First-principles data

1. HBr (Fm-3m): r2SCAN+D3(BJ) volume 14.2 Å^3/atom; vs lab value: HBr (Cmc21): volume 23.36 Å³/atom (diffraction)
2. KLaSn2O6 (P4/mmm), under uniaxial strain of +2.4% in the [100] direction: vdW-DF-cx electron band mass 0.16 m0
3. Cu2Te2Se (C2/m): r²SCAN theoretical energy gap 0.00 eV
4. RuSi (P63/mmc): RPA@r2SCAN enthalpy of formation -0.32 eV per atom; vs lab value: RuSi (phase not stated): formation enthalpy -84.5 kJ/mol (298 K)
5. C3H3IN2O3 (P21/m): HSE06+D3 volumetric mass density 2.493 g/cm³, mean distance to the closest neighbouring atom 1.287 angstrom, cell parameter a 7.003 angstrom, b-axis length 6.704 angstrom, cell parameter along the c axis 7.209 angstrom, angle between the a and c axes of the conventional cell 107.7 °
6. Mg2Pb2ZnSe5 (Imm2): r2SCAN-L enthalpy of formation -0.83 eV per atom
7. VW4Ge3 (I4/mcm): SevenNet-0 (machine-learned potential) volume 15.1 Å^3/atom
8. Co2CuAl4 (R-3m), in the unit cell of Ir2CuAl4: r²SCAN theoretical energy gap 0.00 eV
9. Au2HgSiSTe3 (Cm): LDA (remark: doubtful: the gap is so narrow that the bands may be crossed or inverted) theoretical energy gap 0.11 eV
10. TaMoCN (P3m1): r²SCAN volume 10.7 Å^3/atom
11. CuPTe3 (P42/mnm): MACE-MPA-0 (machine-learned potential) compression modulus 8 GPa
12. PbS (Amm2): r2SCAN+rVV10 optical absorption threshold at 10 per micron 1.964 eV, optical reflectivity at a wavelength of 589 nm 39.26 %, index of refraction at 589 nm 4.245, extinction coefficient at 589 nm 0.667, index of refraction at 193 nm 1.204, extinction coefficient at 193 nm 1.998; vs lab value: PbS (Fm-3m): refractive index 4.29 (at 619.9 nm)
13. CsMnRuO6 (P-31m): BEEF-vdW (remark: doubtful: it includes the strain energy of another functional's geometry) enthalpy of formation -1.25 eV per atom
14. Ga3AlN3Sb (Pm): r²SCAN density of states N(E) averaged over approximately EF ± 0.2 eV 0.164 states/eV per atom
15. WMoO6 (R3m), (0001) biaxial strain, ε = -1%: HSE cell parameter a 5.335 angstrom, cell parameter along the c axis 13.47 angstrom, volumetric mass density 5.637 g/cm³, mean distance to the closest neighbouring atom 1.762 angstrom, shortest Mo–X distance (X in the first shell) 1.752 angstrom, longest Mo bond length in the first coordination shell 1.752 angstrom
16. WAlO4 (Imm2): GGA-PBEsol volume 10.1 Å^3/atom; vs lab value: WAlO4 (C2/m): volume 9.78 Å³/atom (diffraction)
17. HgCl2 (R-3m): optB88-vdW volume 26.4 Å^3/atom; vs lab value: HgCl2 (Pnma): volume 27.37 Å³/atom (diffraction)
18. HfSn2SiO8 (Immm): HSE volume 11.1 Å^3/atom
19. Rh2Pd3 (R-3m), +1.6% uniaxial strain along [1-100], other dimensions held: mBEEF density of states N(E) averaged over approximately EF ± 0.2 eV 1.569 states/eV per atom
20. Hf2NbNi4Ge4 (Immm): GGA-PBEsol enthalpy of formation -0.64 eV per atom
21. TaNbHf2Se6Te2 (P3m1): HSE theoretical energy gap 0.00 eV
22. In4GaP2As3 (Cm): PET-OMAD-S (machine-learned potential) min. optical phonon freq. at Γ (imag. as negative) 44.36 1/cm
23. TaRh2 (C2/m): r²SCAN enthalpy of formation -0.60 eV per atom
24. ZnZr4In5 (P4/mmm): rev-vdW-DF2 density of states N(E) averaged over approximately EF ± 0.2 eV 0.627 states/eV per atom